formula; symmetry; system; functional; remark; result; experiment
WPd3; I4/mmm, #139; pressure: 10 GPa; MN15-L; -; "electronic density of states near the Fermi level (within about 0.2 eV) 0.613 states/eV per atom; mean Fermi velocity ⟨vF⟩ 4.276 10⁵ m/s"; -
CuBrCl; P2_1/m, #11; -; rVV10+SOC; doubtful; maximum local spin moment 0.121 μB; -
HfZr2Se3S3; P1, #1; -; HSE06+D3(BJ); -; computed smallest valence-to-conduction band gap at the same k-point 1.817 eV; -
Y3Co2Ga; P4/mmm, #123; -; r2SCAN+rVV10; -; "electronic density of states near the Fermi level (within about 0.2 eV) 0.495 states/eV per atom; spin polarisation in the vicinity of the Fermi level -2.86 %; maximum local spin moment 1.528 μB"; -
Al2B4N3P3; C222, #21; -; PET-OMat-S (machine-learned potential); without LO-TO splitting; ω_max(Γ) 875 cm⁻¹; -
KTlBa2Br6; R3, #146; -; WC; -; atomic volume 41.3 Å^3/atom; -
ScRh2In; Fm-3m, #225; -; r2SCAN meta-GGA; -; "electronic density of states near the Fermi level (within about 0.2 eV) 0.219 states/eV per atom; mean Fermi velocity ⟨vF⟩ 4.824 10⁵ m/s"; -
Zn2TiGeO6; R3, #146; -; r2SCAN meta-GGA; -; atomic volume 9.8 Å^3/atom; -
Lu2SiGeS2; P-4m2, #115; -; GGA-PBEsol; -; atomic volume 18.6 Å^3/atom; -
cubic Na3Sb; -; +0.5% axial strain in the [001] direction; TPSS; -; atomic volume 26.7 Å^3/atom; unstrained Na3Sb (P63/mmc): volume 29.48 Å³/atom (diffraction)
LaCoP; I4_1md, #109; -; r2SCAN+rVV10; -; computed band gap 0.00 eV; -
AgCu2Al; P4/mmm, #123; -; r2SCAN meta-GGA; -; "calculated density 7.960 g cm⁻³; average nearest-neighbor distance 2.637 Å; unit-cell parameter a 3.964 Å; c lattice constant 3.478 Å; average distance from the Ag site to its 12 nearest neighbors 2.692 Å"; -
Mo4GaGeC2; P-6m2, #187; -; GGA-PBEsol; -; "electronic density of states near the Fermi level (within about 0.2 eV) 0.523 states/eV per atom; modulus of rigidity (Hill average) 102.6 GPa; isotropic Young's modulus in the Voigt–Reuss–Hill (VRH) scheme 266.1 GPa; elastic tensor component C11 328.0 GPa; elastic tensor component C12 128.0 GPa; elastic tensor component C13 181.5 GPa"; -
Cs2AlH5; P4/mmm, #123; -; r2SCAN meta-GGA; -; atomic volume 19.9 Å^3/atom; -
Hf3Zr2S6Se4; P3m1, #156; pressure: 2 GPa; HSE06+D3(BJ); -; computed band gap 0.62 eV; -
AgInSn2; Pmm2; -; r2SCAN meta-GGA; -; atomic volume 24.3 Å^3/atom; -
SnPt2S2Se4; C2/m, #12; -; DFT-LDA; doubtful: it relaxed to a cell whose proportions differ from the given one's by over 8%; atomic volume 20.1 Å^3/atom; -
WRu2Ni; P4/mmm, #123; -2% axial strain in the [001] direction; optB86b-vdW; -; "electronic density of states near the Fermi level (within about 0.2 eV) 0.605 states/eV per atom; mean Fermi velocity ⟨vF⟩ 4.541 10⁵ m/s; total energy per atom referenced to zero strain 3.963 meV/atom; uniaxial stress (tension positive) -4.668 GPa"; -
Ti3CuB4; Pmmm, #47; -; HSE06 hybrid DFT; -; computed band gap 0.00 eV; -
Ca2AgO6I; R3; -; HSE06 hybrid DFT; -; computed smallest valence-to-conduction band gap at the same k-point 2.978 eV; -
HfNb4; C2/m, #12; -; GGA-PBEsol; -; computed band gap 0.00 eV; -
Ba2CdH6; P-3m1; -; GGA-PBEsol; -; electron effective mass 0.35 m₀; -
CsMg4As3; P4/mmm, #123; -; GGA-PBEsol; -; electron effective mass 0.34 m₀; -
ScCuAu3Sn; R3m, #160; -; GGA-PBEsol; -; "electronic density of states near the Fermi level (within about 0.4 eV) 0.583 states/eV per atom; highest phonon frequency at q = 0 for the cell used in the calculation 257.5 cm⁻¹"; -
CuAl3Sb2Te2; P-4m2, #115; -; PET-OMAD-S (machine-learned potential); without LO-TO splitting; ω_max(Γ) 343 cm⁻¹; -
BiGa3Te6; R3m, #160; in the BiSb3Te6 lattice; r2SCAN+rVV10; -; lowest zone-center optical phonon frequency (negative if imaginary) -69.54 cm⁻¹; -
Cd3Sc3As3Se2S; Cm, #8; -; r2SCAN+D3(BJ); doubtful: it includes the strain energy of another functional's geometry; mixing energy relative to CdScAsS and CdScAsSe in the R3m structure -0.159 meV/atom; -
Ta4NbVN6; P-6, #174; -; HSE06 hybrid DFT; -; electronic density of states near the Fermi level (within about 0.4 eV) 0.104 states/eV per atom; -
K4OI2; I4/mmm, #139; -; GGA-PBEsol; -; heat of formation -1.43 eV/atom; -
WC-type NbN; P-6m2, #187; pressure: 5 GPa; PET-OMAD-S (machine-learned potential); -; "modulus of rigidity (Hill average) 195.9 GPa; isotropic Young's modulus in the Voigt–Reuss–Hill (VRH) scheme 487.6 GPa; elastic tensor component C11 543.7 GPa; elastic tensor component C12 193.3 GPa; elastic tensor component C13 172.7 GPa; elastic tensor component C33 714.5 GPa"; "NbN (phase not stated) at ambient pressure: shear modulus 156 GPa (isotropic average); NbN (ε, hexagonal, P63/mmc) at ambient pressure: Young's modulus 480 GPa"
In4GaP2Sb3; R3m, #160; under biaxial strain of +2% in the (0001) plane, other dimensions fixed; SevenNet-l3i5+D3(BJ) (machine-learned potential); -; "total energy per atom referenced to zero strain 7.318 meV/atom; mean biaxial stress (tension positive) 1.879 GPa"; -
Fe2CuAl3; P4/mmm, #123; -; PET-OMat-S (machine-learned potential); -; "elastic tensor component C44 113.6 GPa; Poisson's ratio (Voigt–Reuss–Hill average) 0.262; longitudinal sound velocity vl (polycrystalline) 6.682 km/s; polycrystalline shear wave velocity 3.795 km/s; θD from the mean sound velocity 545.1 K"; -